{"formula": "PaO2I", "sg": "P-3m1, No. 164", "xc": "r2SCAN+rVV10", "energy above competing phases [meV/atom]": -54}
{"formula": "RhTcGeAs", "sg": "Pmn21, No. 31", "xc": "DFT-r2SCAN", "remark": "the magnetic order is undecided", "net moment [μB per atom]": 0.09}
{"formula": "CoFeF6", "sg": "Imma", "xc": "r2SCAN+U", "net moment [μB per atom]": 0.12}
{"formula": "Al2Mn3B3O12", "sg": "Ia-3d, No. 230", "xc": "r2SCAN+U", "remark": "the magnetic order is undecided", "largest atomic moment [μB]": 3.72, "magnetisation [T]": 0.85}
{"formula": "lithium zinc nitride (LiZnN)", "sg": "F-43m, No. 216", "xc": "evGW0 from PBE", "least direct gap by evGW0 [eV]": 1.95, "measured": "band gap = 1.98 eV (photoacoustic spectroscopy)"}
{"formula": "Ho2Ba3O6", "sg": "Cmcm, No. 63", "xc": "DFT-HSE06", "density [g/cm³]": 6.85, "energy above competing phases [meV/atom]": 35}
{"formula": "thorium selenite (Th(SeO3)2)", "sg": "C2/c, No. 15", "xc": "DD-r2SCANH with spin-orbit coupling", "computed band gap [eV]": 7.20}
{"formula": "Bi4Te3Se3", "sg": "R3m", "xc": "DFT-HSE06", "computed least direct gap [eV]": 0.63}